DFT results

AlTaO4 (C2/m), (110) surface, 10.9 Å film by GGA-PBE => computed band gap 3.76 eV
alpha-PbO2-type GeO2, silver atom occupying a germanium lattice site, 1 of 8 replaced by r²SCAN => computed widest gap near the Fermi level 1.283 eV, computed gap between filled and empty levels 0.065 eV [experiment: undoped GeO2 (rutile, P42/mnm): optical gap 5.35 eV (direct-allowed transition)]
SnGeH, 2D form, outermost H replaced by Cl by GGA-PBE => mean distance to the nearest neighbour 2.399 Å, height between the outermost atoms 8.887 Å, distance from a replaced site to the nearest atom of the rest of the film 2.352 Å
FeCo (No. 11), (010) facet, 8.0 Å thin film by GGA-PBEsol => density of states within about 0.2 eV of the Fermi level 0.961 states/eV per atom, spin polarisation near the Fermi level -69.78 %, largest spin moment on one atom 2.867 μB
Hg5Se4Te (No. 119) by MACE-MPA-0 (machine-learned potential) => volume 32.3 Å³ per atom
MoW3O12 (No. 99), neutral vacancy on the tungsten sublattice (site 1 of 3), 32-atom simulation cell by PW91 (remark: doubtful: the moment doesn't fit the electron count, so bands are partly filled on this k-mesh) => net spin moment of the cell 5.779 μB, largest spin moment on one atom 1.504 μB
hexagonal GaP, (11-20) facet, 3.8 Å thin film by RPBE+D3 => electron affinity 3.67 eV [experiment: GaP (zincblende, F-43m): electron affinity 3.8 eV (298 K)]
PbS, 2D form by r²SCAN => lattice constant a 4.218 Å, mean distance to the nearest neighbour 2.660 Å, height between the outermost atoms 2.859 Å, mean distance from S to its 5 nearest neighbours 2.923 Å
Ga4AsSb3 (No. 8), (010) facet, 10.6 Å thin film by GGA-PBEsol => ionization potential 4.60 eV
α-cristobalite SiO2, (100) facet, 7.6 Å thin film by rigid-ion Morse (force field) => surface energy 1.63 J/m² [experiment: SiO2 (amorphous): mean surface energy 0.26 J/m² (siloxane (Si-O-Si) surface)]
rock-salt SrO (No. 225) by PET-MAD-S 1.6+D3(BJ) (machine-learned potential) => volume 17.0 Å³ per atom [experiment: volume 14.99 Å³/atom (diffraction)]
HgCdPCl (No. 160), 2D form, layer count 2 by PBE+D3(BJ) => computed band gap 0.00 eV
Ru2NbTa (No. 123), (110) facet, 4.3 Å thin film by GGA-PBE => surface energy 2.30 J/m²
LaY (P63/mmc), (10-10) surface, 12.7 Å film by GGA-PBE => density of states within about 0.2 eV of the Fermi level 1.797 states/eV per atom
W2C (No. 60), neutral vacancy on the tungsten sublattice, 24-atom simulation cell by GGA-PBEsol => mean outward shift of the defect site's first shell of neighbours -0.068 Å, largest shift of a host atom 0.126 Å
Fe3Si (No. 221), (111) facet, 4.1 Å thin film by GGA-PBE => surface energy 1.90 J/m²